{"formula": "spinel cadmium orthostannate", "xc": "PBE", "remark": "doubtful: the gap is so narrow that the bands may be crossed or inverted", "calculated direct gap E_g,dir [eV]": 0.095}
{"formula": "Zn6S2Se3Te", "sg": "P3m1", "xc": "PET-MAD-S 1.6 (machine-learned potential)", "formation energy per atom [eV/atom]": -0.84}
{"formula": "AgPtAu2", "sg": "P-6m2", "xc": "LDA", "calculated VBM–CBM gap [eV]": 0.00}
{"formula": "KF", "sg": "Fm-3m", "xc": "HSE03", "calculated direct gap E_g,dir [eV]": 7.681, "measured": "band gap 10.9 eV"}
{"formula": "LaHg2", "sg": "P6/mmm", "case": "(0001) biaxial strain, ε = -1%", "xc": "r2SCAN", "remark": "without LO-TO splitting", "highest-frequency Γ mode without LO–TO splitting [cm-1]": 124}
{"formula": "LiNbO3-type ZnGeO3", "sg": "R3c", "case": "-1% biaxial strain in the (0001) plane", "xc": "HSE06@PBE", "calculated VBM–CBM gap [eV]": 3.60}
{"formula": "MgCdZn2Te4", "sg": "Pm", "case": "(001)-plane biaxial strain: -2.25%, cell clamped out of plane", "xc": "PBE+D3", "hole conductivity effective mass (directional harmonic mean) [m_e]": 0.249}
{"formula": "MgZn2O3", "sg": "Cmc2_1", "case": "strained +1.5% in shear between [010] and [100]", "xc": "LDA+U", "CBM effective mass [m_e]": 0.27}
{"formula": "HgZnS2", "sg": "P63mc", "xc": "PBEsol", "elastic constant C13 [GPa]": 47.95, "elastic constant C33 [GPa]": 127.8, "elastic constant C44 [GPa]": 19.60, "Poisson's ratio (Voigt–Reuss–Hill average)": 0.349, "longitudinal wave speed c_L in a polycrystal [km s⁻¹]": 3.942, "v_t (polycrystal) [km s⁻¹]": 1.897}
{"formula": "Ni", "sg": "Fm-3m", "xc": "LDA", "magnetic moment per atom [μ_B/atom]": 0.60, "measured": "saturation moment per atom 0.606 μB (at absolute zero)"}
{"formula": "Li2VSe2", "sg": "Fmm2", "case": "(001)-plane biaxial strain: +2%, cell clamped out of plane", "xc": "PBEsol", "⟨d_NN⟩ [Å]": 2.531, "shortest bond length from V to its first coordination sphere [Å]": 2.491, "longest V–neighbour distance in the first coordination sphere [Å]": 2.535}
{"formula": "TaVCN", "sg": "Pmm2", "case": "at 4 GPa", "xc": "MACE-MPA-0 (machine-learned potential)", "volume per atom [Å³/atom]": 10.0}
{"formula": "FeCo3", "sg": "Pmm2", "case": "(001) biaxial strain, ε = -1%", "xc": "rev-vdW-DF2", "average DOS within approximately ±0.2 eV of the Fermi level [states/eV per atom]": 1.181, "average band velocity magnitude at E_F [10⁵ m/s]": 2.182, "spin polarization near the Fermi level [%]": -40.03, "largest on-site spin moment [μB]": 2.310, "strain energy per atom [meV per atom]": 2.136, "average in-plane stress (tensile positive) [GPa]": -3.342}
{"formula": "PbSnO2", "sg": "Pma2", "case": "(001) biaxial strain, ε = -1%", "xc": "LDA", "hole conductivity effective mass (directional harmonic mean) [m_e]": 1.202, "strain energy per atom [meV per atom]": 1.368, "average in-plane stress (tensile positive) [GPa]": -1.320}
{"formula": "HfNbTi2O8", "sg": "Pmmm", "xc": "PBE", "largest on-site spin moment [μB]": 0.171}
{"formula": "CuCdGaO3", "sg": "P3m1", "xc": "r2SCAN", "a-axis length [Å]": 3.065, "c-axis lattice parameter [Å]": 8.221, "crystal density [g/cc]": 7.292, "⟨d_NN⟩ [Å]": 2.100, "shortest bond length from O to its first coordination sphere [Å]": 1.998, "longest O–neighbour distance in the first coordination sphere [Å]": 2.287}
{"formula": "AlCl3", "sg": "C2/m", "case": "+1% uniaxial strain along [010], other dimensions held", "xc": "PBE0", "calculated VBM–CBM gap [eV]": 7.34}
{"formula": "PtRu5", "sg": "P-3m1", "xc": "PBEsol", "formation energy per atom [eV/atom]": 0.08}
{"formula": "AuCu2In", "sg": "F-43m", "case": "keeping the AuCu2Ti lattice", "xc": "PBE", "⟨d_NN⟩ [Å]": 2.671, "mean bond length between the In site and its 8 nearest neighbours [Å]": 2.671}
{"formula": "BiI3", "sg": "P-3", "xc": "PBE+D3(BJ)", "CBM effective mass [m_e]": 0.52}
{"formula": "CuPt-ordered In0.5Ga0.5P", "sg": "R3m", "xc": "r2SCAN", "volume per atom [Å³/atom]": 23.0}
{"formula": "quartz (silicon dioxide)", "sg": "P3_121", "case": "+2% uniaxial deformation along [0001], cell otherwise fixed", "xc": "PBEsol", "remark": "without LO-TO splitting", "highest-frequency Γ mode without LO–TO splitting [cm-1]": 1146, "measured": "unstrained SiO2 (P3221): highest zone-centre phonon 1157 cm⁻¹ (1.5 K, infrared reflectivity fit)"}
{"formula": "Hg4TeSe3", "sg": "P-43m", "case": "+3% biaxial strain in the (001) plane", "xc": "PBEsol", "calculated VBM–CBM gap [eV]": 0.00}
{"formula": "Ga4Al4NP7", "sg": "Cm", "case": "strained +2.4% in shear between [001] and [010]", "xc": "LDA", "strain energy per atom [meV per atom]": 1.892, "stress in shear [GPa]": 1.359}